formula & space group & method & remark & volume [A^3/atom] & measured \\
\hline
Sc2O & P-3m1 & r2SCAN & - & 15.7 & - \\
Nb & Fd-3m & r²SCAN+SOC & - & 18.7 & Nb (Im-3m): volume = 17.98 Å³/atom (diffraction) \\
Bi4Sb2Se4S2Te3 & P-1 & HSE06+D3 & - & 29.8 & - \\
monoclinic Pt2SSe3 & Pm & r²SCAN+D3(BJ) & - & 20.6 & - \\
orthorhombic Sr3Ga4 & Immm & PBEsol & - & 27.9 & - \\
cubic Cd3CoO4 & Pm-3m & PBEsol & not the ground state & 12.2 & - \\
monoclinic CaZr5N6 & C2/m & PBEsol & - & 12.0 & - \\
HfTeSe4 & P2/m & r²SCAN+D3(BJ) & - & 26.7 & - \\